DFT results

When rhombohedral ordered SnTe₁.₅S₀.₅ (R-3m, No. 166) is calculated with MACE-MPA-0 (machine-learned potential), the K_0 is 24 GPa.
When monoclinic MoHfTiSi₆ (P2, No. 3) is calculated with PET-MAD-S 1.6 (machine-learned potential), the K_0 is 153 GPa.
We ran DFT (LDA) on cinnabar (HgS) and found that its K_0 is 39 GPa. In experiments on HgS (P3221), the bulk modulus is 19.4 GPa (powder, high-pressure X-ray diffraction to 20 GPa).
We ran MACE-MPA-0 (machine-learned potential) on trigonal ordered CuGa₀.₅Al₀.₅O₂ (P-3m1, No. 164) and found that its K_0 is 151 GPa.